{"compound": "cubic scandium nitride", "method": "PET-MAD-S 1.6 (machine-learned potential)", "remark": "without LO-TO splitting", "highest-frequency Γ mode without LO–TO splitting [cm⁻¹]": 364, "measured": "ScN (Fm-3m): highest zone-centre phonon 340.7 cm⁻¹ (film, spectroscopic ellipsometry)"}
{"compound": "ReVS4", "space_group": "P-6m2, no. 187", "system": "at 6 gigapascals", "method": "DFT (LDA)", "atomic volume [A^3/atom]": 14.6}
{"compound": "TaW", "space_group": "P4/mmm", "method": "DFT (PBE)", "density of states N(E) averaged over approximately EF ± 0.2 eV [states/eV per atom]": 0.728, "⟨vF⟩ [10⁵ m/s]": 6.550}
{"compound": "Al2Ga4PAs5", "space_group": "Cm, no. 8", "method": "DFT (PBEsol)", "mh* (harmonic average over directions) [m_e]": 0.145}
{"compound": "TiNbO4", "space_group": "P4/mmm, no. 123", "method": "LAK", "density of states N(E) averaged over approximately EF ± 0.2 eV [states/eV per atom]": 0.555, "spin polarization around the Fermi energy [%]": 99.96, "largest atomic spin magnetic moment [μB]": 0.611}
{"compound": "ordered W0.5Mo0.5SeTe", "space_group": "P3m1, no. 156", "method": "PET-MAD-S 1.6 (machine-learned potential)", "remark": "doubtful: it includes the strain energy of another functional's geometry", "heat of formation [eV per atom]": -0.40}
{"compound": "W2TaZrSi8", "space_group": "C222, no. 21", "system": "-2% [100] uniaxial strain", "method": "DFT (PBEsol)", "unit-cell parameter a [Å]": 8.243, "lattice parameter b [Å]": 8.683, "unit-cell parameter c [Å]": 4.743, "crystal density [g/cc]": 8.457, "mean NN distance [Å]": 2.541, "minimum first-shell distance around Ta [Å]": 2.568}
{"compound": "ordered W0.5Mo0.5", "space_group": "Cmme, no. 67", "system": "at 3 gigapascals", "method": "PET-OMat-S (machine-learned potential)", "remark": "without LO-TO splitting", "highest-frequency Γ mode without LO–TO splitting [cm⁻¹]": 251}
{"compound": "GaAlAsSb", "space_group": "R3m", "system": "+1% uniaxial strain along [0001]", "method": "HSE06@PBE", "computed lowest direct band-gap energy E_dir [eV]": 1.001}
{"compound": "PtTaSi", "space_group": "F-43m, no. 216", "method": "DFT (r2SCAN)", "remark": "doubtful: it includes the strain energy of another functional's geometry", "heat of formation [eV per atom]": -0.36}
{"compound": "YMg", "space_group": "P-6m2, no. 187", "method": "WC", "remark": "doubtful: it includes the strain energy of another functional's geometry", "E − E(CsCl-type) [meV atom⁻¹]": 134.0}
{"compound": "MnCdSeTe", "space_group": "Cm, no. 8", "system": "-1.5% [100] uniaxial strain", "method": "DFT (PBEsol)", "atomic volume [A^3/atom]": 28.5}
{"compound": "Fe2WB4", "space_group": "Immm, no. 71", "method": "DFT (PBEsol)", "crystal density [g/cc]": 9.874, "mean NN distance [Å]": 1.930, "unit-cell parameter a [Å]": 2.961, "lattice parameter b [Å]": 3.081, "unit-cell parameter c [Å]": 12.49, "average distance from the W site to its 12 nearest neighbors [Å]": 2.373}
{"compound": "NbRuSr2O6", "space_group": "I4/m, no. 87", "system": "biaxially strained by -1.6% in the (001) plane", "method": "DFT (PBEsol)", "unit-cell parameter a [Å]": 5.487, "unit-cell parameter c [Å]": 8.041, "crystal density [g/cc]": 6.381, "mean NN distance [Å]": 2.093, "minimum first-shell distance around Ru [Å]": 1.972, "longest Ru bond length in the first coordination shell [Å]": 2.022}
{"compound": "Mn2Nb3Si", "space_group": "Fd-3m, no. 227", "method": "DFT (PBE)", "atomic volume [A^3/atom]": 14.8}
{"compound": "Cd3Na2Te4", "space_group": "P-43m, no. 215", "method": "DFT (LDA)", "mh* (harmonic average over directions) [m_e]": 0.232, "G_Hill [GPa]": 8.86, "Hill-averaged Young's modulus [GPa]": 24.42, "elastic stiffness constant C11 [GPa]": 45.53, "elastic stiffness constant C12 [GPa]": 27.49}
{"compound": "Mo3VN4", "space_group": "P-3m1, no. 164", "method": "MACE-MPA-0 (machine-learned potential)", "G_Hill [GPa]": 188.2, "Hill-averaged Young's modulus [GPa]": 489.1, "elastic stiffness constant C11 [GPa]": 625.0, "elastic stiffness constant C12 [GPa]": 281.1, "elastic stiffness constant C13 [GPa]": 265.6, "elastic stiffness constant C33 [GPa]": 799.9}
{"compound": "hexagonal potassium lithium sulfate", "method": "DFT (r2SCAN)", "remark": "doubtful: it includes the strain energy of another functional's geometry", "heat of formation [eV per atom]": -2.10}
{"compound": "Ti (titanium)", "space_group": "Im-3m, no. 229", "method": "DFT (LDA)", "remark": "doubtful: the cell is unstable against strain in DFT", "elastic stiffness constant C11 [GPa]": 110.3, "elastic stiffness constant C12 [GPa]": 123.4, "elastic stiffness constant C44 [GPa]": 33.24}
{"compound": "VNiSi", "space_group": "F-43m", "method": "DFT (PBE)", "density of states N(E) averaged over approximately EF ± 0.2 eV [states/eV per atom]": 1.302, "⟨vF⟩ [10⁵ m/s]": 1.438, "spin polarization around the Fermi energy [%]": 80.14, "largest atomic spin magnetic moment [μB]": 0.713}
{"compound": "RuCo4Si10", "space_group": "C2/m", "system": "-1.5% uniaxial strain along [010]", "method": "PET-OMat-S (machine-learned potential)", "atomic volume [A^3/atom]": 13.2}
{"compound": "Pb6O", "space_group": "P-31c, no. 163", "system": "biaxially strained by -3% in the (0001) plane", "method": "TPSS", "remark": "doubtful", "strain energy Es [meV atom⁻¹]": 9.685}
{"compound": "ZrCrO5", "space_group": "Pm", "method": "DFT (PBEsol)", "average distance from the Cr site to its 6 nearest neighbors [Å]": 1.855}
{"compound": "Pb4C3Ge", "space_group": "Amm2, no. 38", "method": "DFT (r2SCAN)", "atomic volume [A^3/atom]": 21.9}
{"compound": "LaB2C2", "space_group": "P4/mbm, no. 127", "system": "biaxially strained by -1% in the (001) plane", "method": "PET-OMat-S (machine-learned potential)", "strain energy Es [meV atom⁻¹]": 3.844, "⟨σ∥⟩ (tension positive) [GPa]": -5.532}
{"compound": "TaMoSSe3", "space_group": "P3m1", "system": "+0.5% biaxial strain in the (0001) plane", "method": "r2SCAN+rVV10", "density of states N(E) averaged over approximately EF ± 0.2 eV [states/eV per atom]": 0.419}
{"compound": "Cu2AsF", "space_group": "P-4m2, no. 115", "method": "DFT (PBE)", "crystal density [g/cc]": 5.784, "mean NN distance [Å]": 2.233, "unit-cell parameter a [Å]": 3.074, "unit-cell parameter c [Å]": 6.715, "average distance from the As site to its 4 nearest neighbors [Å]": 2.368}
{"compound": "ordered AlIn0.5Ga0.5O3", "space_group": "R3, no. 146", "method": "GW (G0W0 from PBE)", "computed lowest direct band-gap energy E_dir [eV]": 5.356}
{"compound": "ordered Cd0.5Zn0.5", "space_group": "Fd-3m, no. 227", "method": "PET-OMat-S (machine-learned potential)", "remark": "without LO-TO splitting", "highest-frequency Γ mode without LO–TO splitting [cm⁻¹]": 110}
{"compound": "CuSrSb", "space_group": "P6_3/mmc, no. 194", "system": "+1% [0001] uniaxial strain", "method": "DFT (PBE)", "atomic volume [A^3/atom]": 26.8}
{"compound": "AgAlB4C4", "space_group": "P2/m", "system": "-0.5% uniaxial strain along [001]", "method": "PET-OMAD-S (machine-learned potential)", "atomic volume [A^3/atom]": 9.4}
{"compound": "HfSi3C2Ge2", "space_group": "P3m1", "system": "at 12 GPa", "method": "DFT (PBEsol)", "density of states N(E) averaged over approximately EF ± 0.2 eV [states/eV per atom]": 0.416}